Simulation summary

At the PET-MAD-S 1.6 (machine-learned potential) level, TaW2Mo3 [Pm, No. 6] (+0.75% uniaxial strain along [100]) shows an E(ε) − E(0) of 0.693 meV/atom and a longitudinal stress in uniaxial tension (+) or compression (−) of 1.808 GPa.

At the SevenNet-0 (machine-learned potential) level, ordered Sn0.5Ge0.5O2 [Cmmm, No. 65] (+1.5% shear strain between [010] and [001]) shows an E(ε) − E(0) of 0.525 meV/atom and a shear stress component of 1.006 GPa.

At the DFT (PBE) level, AgGaSeTe [Fmmm, No. 69] shows a formation energy of -0.2 eV per atom.

At the DFT (PBE) level, MgCo2Sn2S2 [C2/m, No. 12] (-4.5% biaxial strain in the (001) plane) shows a lattice parameter a of 8.996 Å, a unit-cell parameter b of 5.420 Å, a c of 5.614 Å, a theoretical density of 6.228 g cm⁻³, a mean nearest-neighbour distance of 2.397 Å and a distance from tin to the closest atom in its first coordination shell of 2.626 Å.

According to CHGNet 0.3.0 (machine-learned potential), SiO2 [Cc] has a volume of 16 A^3/atom. In the lab, it shows a volume of 14.74 Å³/atom (diffraction).

At the PW91 level, Ni4Ag5Sn3 [P3m1, No. 156] (remark: doubtful: the average over energy may be far from the value at the Fermi level itself, and can even change the other way) shows a DOS within ~0.4 eV of E_F of 0.523 states/eV per atom.

At the SCAN level, In2Mn2O7 [Fd-3m, No. 227] (no spin) (remark: doubtful: it includes the strain energy of another functional's geometry) shows an energy referenced to the solution from a ferromagnetic initial guess of 2429 meV per Mn atom.

At the PBE+D3(BJ) level, Pt3Se4Te2 [P-3m1, No. 164] (+1.5% biaxial strain in the (0001) plane) shows a lattice parameter a of 3.933 Å, a c of 14.40 Å, a theoretical density of 9.949 g cm⁻³, a mean nearest-neighbour distance of 2.596 Å, a distance from platinum to the closest atom in its first coordination shell of 2.565 Å and a longest Pt–neighbour distance in the first coordination sphere of 2.646 Å.

At the PET-OMAD-S (machine-learned potential) level, RhHgPb4 [I422] shows a modulus of rigidity (Hill average) of 15.55 GPa, an E_Hill of 43.28 GPa, an elastic tensor component C11 of 86.94 GPa, an elastic tensor component C12 of 55.76 GPa, an elastic tensor component C13 of 52.36 GPa and an elastic tensor component C33 of 106.0 GPa.

At the r2SCAN meta-GGA level, 3R-GaSe (-1.2% biaxial strain in the (0001) plane) (remark: doubtful) shows a CBM effective mass of 0.33 m_0. Experimentally, unstrained GaSe (phase not stated) has an electron mass of 0.5 m_e (in the basal plane).

At the PET-MAD-S 1.6 (machine-learned potential) level, Pt2CuPb [Fm-3m] (remark: without LO-TO splitting) shows a top zone-centre optical mode of 131 cm⁻¹.

At the DFT-LDA level, HfS2 [P21/c, No. 14] shows a volume of 19 A^3/atom.

According to DFT (PBEsol), BaSrTi2O6 [I4mm, No. 107] (+2% uniaxial strain along [100]) (remark: doubtful) has a hole effective mass (harmonic mean over directions) of 1.145 m_0.

At the DFT (PBE) level, PbVN2 [R-3m, No. 166] shows a formation energy of 0.0 eV per atom.

According to PW91, wurtzite SnC (-0.75% biaxial strain in the (0001) plane) has a calculated min. direct gap of 0.810 eV.

According to DFT (PBEsol), Sr2TiSnO6 [Pmm2, No. 25] has a theoretical density of 5.750 g cm⁻³, a mean nearest-neighbour distance of 2.090 Å, a lattice parameter a of 3.982 Å, a unit-cell parameter b of 7.919 Å, a c of 4.010 Å and a mean distance between the strontium site and the 12 closest atoms of 2.819 Å.

According to AM05, TiTaGe2Si2 [F222, No. 22] has a volume of 15 A^3/atom.

At the DFT (PBEsol) level, BAl2P2As [Imm2] shows a longitudinal wave velocity of the polycrystalline aggregate of 7.547 km/s, a transverse sound velocity v_t of the polycrystalline aggregate of 4.352 km/s and a Debye characteristic temperature from elastic data of 549.2 K.

At the DFT (PBE) level, W2V2S3Se5 [Pm] (remark: doubtful: it includes the strain energy of another functional's geometry) shows a formation energy of -0.7 eV per atom.

According to DFT (PBE), a sheet of CdP2SnS6 has an ionization potential of 5.6 eV.

According to DFT (PBE), Fe3PbSn [R-3m, No. 166] (remark: doubtful) has a degree of spin polarisation around E_F of -3.42 %.

At the HSE06@PBE level, Al2Ga2PAs3 [Pm, No. 6] shows a calculated min. direct gap of 2.067 eV.

At the PET-MAD-S 1.6 (machine-learned potential) level, double perovskite Ca2FeMoO6 (+3% biaxial strain in the (010) plane, other dimensions held) shows an E(ε) − E(0) of 23.61 meV/atom and an average in-plane stress (tensile positive) of 10.82 GPa.

According to RPBE, BiNiO3 [R3c, No. 161] (no spin) has a volume of 12 A^3/atom.